Simulation summary

Task: estimate the HSE06 result for anti-CdI2-type tantalum hemicarbide.
Answer: volume 14 Å³/atom
Measurements on Ta2C (P-3m1) find a volume of 13.77 Å³/atom (293 K, diffraction).

Q: What does LDA give for Rb2CaMgF6 (No. 225)?
A: The volume is 14 Å³/atom.

Task: estimate the PET-OMat-S (machine-learned potential) result for Hf2TaCN2 (I4mm).
Answer: volume 12 Å³/atom

Q: What does HSE06 give for B6C (R-3m)?
A: The volume is 8 Å³/atom.
Measurements on B6C (Cmcm) find a volume of 8.21 Å³/atom (diffraction).